First-principles data

Compound	Space group	System	Method	Result	measured
ordered Mg0.25Zn0.75O	Amm2, No. 38	-2% uniaxial deformation along [010]	GGA-PBE	softest optical mode frequency at q = 0 (negative if unstable) 58.93 cm⁻¹	-
ordered Si0.5Sn0.5	P63/mmc, No. 194	-	GGA-PBEsol	elastic modulus C13 61.69 GPa; elastic modulus C33 123.8 GPa; elastic modulus C44 36.53 GPa; isotropic Poisson ratio (VRH) 0.339; longitudinal acoustic velocity (polycrystalline average) 4.310 km/s; transverse sound velocity vt of the polycrystalline aggregate 2.127 km/s	-
Cu6SeS5	Cm, No. 8	-	PET-OMat-S (machine-learned potential)	formation energy per atom -0.19 eV atom⁻¹	-
Mg3ZnSe4	C2/m	-	MACE-MPA-0 (machine-learned potential)	bulk modulus B0 64 GPa	-
RePBr	P-6m2	-	rVV10	density of states within about 0.2 eV of the Fermi energy 0.894 states/eV per atom	-
ordered Mg0.5Zn0.5O	P3m1, No. 156	(0001) biaxial strain, ε = +1%	PBE0@PBE	calculated direct band gap 4.090 eV	Mg0.5Zn0.5O (alloy, P63mc): band gap 4.5 eV (film)
Pd3Pb2S2	R-3m	+1% uniaxial strain along [11-20]	GGA-PBEsol	a 5.932 Å; unit-cell edge length c 13.79 Å; calculated density 9.384 g/cm3; average nearest-neighbour interatomic distance 2.499 Å; min. Pd–1NN distance 2.331 Å; longest Pd–X distance (X = first-shell neighbor) 2.333 Å	unstrained Pd3Pb2S2 (laflammeite, monoclinic): density 9.41 g/cm³ (natural mineral, calculated from X-ray cell)
WPCl	P-6m2, No. 187	-	LDA	density of states within about 0.2 eV of the Fermi energy 0.636 states/eV per atom	-